Calculated properties

crystal; symmetry; system; functional; result; lab value
Al3Ga4As4Sb3; P1; Sn at the As position (Sn_As) (site 3 of 4), sublattice concentration 1/8; DFT-r2SCAN; "unit-cell parameter a 4.143 Å; cell parameter along the b axis 9.417 Å; lattice parameter c 10.28 Å; ⟨d_NN⟩ (dopant site, 4-fold coordination) 2.611 Å; change in average atomic volume 1.796 %"; -
TaYGe; P4/nmm; In at the Ge position (In_Ge), sublattice concentration 1/8; DFT-r2SCAN; "unit-cell parameter a 4.052 Å; lattice parameter c 7.849 Å; ⟨d_NN⟩ (dopant site, 9-fold coordination) 2.988 Å; change in average atomic volume 1.877 %"; -
Ir2CaBa3O9; P-3m1; N at the O position (N_O) (next to 2 Ir), 11.1% N doping; DFT-r2SCAN; "unit-cell parameter a 5.843 Å; lattice parameter c 7.139 Å; ⟨d_NN⟩ (dopant site, 2-fold coordination) 1.830 Å; change in average atomic volume -0.705 %"; -
Hg3SnS4; I-42m; Cu at the Sn position (Cu_Sn), sublattice concentration 1/4; DFT-r2SCAN; "unit-cell parameter a 5.952 Å; lattice parameter c 11.95 Å; ⟨d_NN⟩ (dopant site, 4-fold coordination) 2.305 Å; change in average atomic volume -4.801 %"; -
CrCsTe2; R-3m; -; DFT-r2SCAN; "unit-cell parameter a 4.207 Å; lattice parameter c 25.80 Å"; -
ScInW2O8; P-3m1; -; DFT-HSE06; "unit-cell parameter a 5.843 Å; lattice parameter c 7.571 Å"; -
HgCu2SiS4; Pmn2_1; -; DFT-HSE06; "unit-cell parameter a 7.634 Å; cell parameter along the b axis 6.512 Å; lattice parameter c 6.289 Å; crystallographic density D_x 5.141 g cm⁻³; average nearest-neighbor distance 2.235 Å; average bond length from Cu to its 4 closest atoms 2.334 Å"; a = 7.592, b = 6.484, c = 6.269 Å (cell quoted from ICSD entry 627928, on the paper's own axes), density 5.218 g/cm³ (wurtz-stannite, 300 K, X-ray)
Ag3PS4 (silver thiophosphate); Pmn2_1; Bi at the P position (Bi_P), sublattice concentration 1/4; DFT-r2SCAN; "unit-cell parameter a 7.786 Å; cell parameter along the b axis 6.929 Å; lattice parameter c 6.636 Å; ⟨d_NN⟩ (dopant site, 4-fold coordination) 2.491 Å; change in average atomic volume 4.244 %"; -
Cr23C6; Fm-3m; Cl substituting for C, 1 in 6; DFT-r2SCAN; "unit-cell parameter a 10.57 Å; ⟨d_NN⟩ (dopant site, 8-fold coordination) 2.211 Å; change in average atomic volume 2.704 %"; -
MgIr2Sn2; P2/c; -; DFT-r2SCAN; "unit-cell parameter a 4.319 Å; cell parameter along the b axis 9.795 Å; lattice parameter c 6.197 Å"; -
BiSnAu2; P-6m2; Si at the Bi position (Si_Bi), sublattice concentration 1/8; DFT-r2SCAN; "unit-cell parameter a 4.444 Å; lattice parameter c 5.626 Å; ⟨d_NN⟩ (dopant site, 6-fold coordination) 2.575 Å; change in average atomic volume -1.901 %"; -
Pt3Yb; Pm-3m; -; DFT-PBEsol; unit-cell parameter a 4.039 Å; a = 4.055 Å (diffraction)